rhombohedral aluminum carbide (R-3m) by DFT-PBE => a-axis lattice constant 3.354 Å, unit-cell edge length c 25.12 Å [experimental value: a = 3.32, c = 24.95 Å (D7_1)]
CsMn2P2 (I4/mmm) by DFT-PBEsol => a-axis lattice constant 3.754 Å, unit-cell edge length c 14.47 Å [experimental value: a = 4.098, c = 14.215 Å (diffraction)]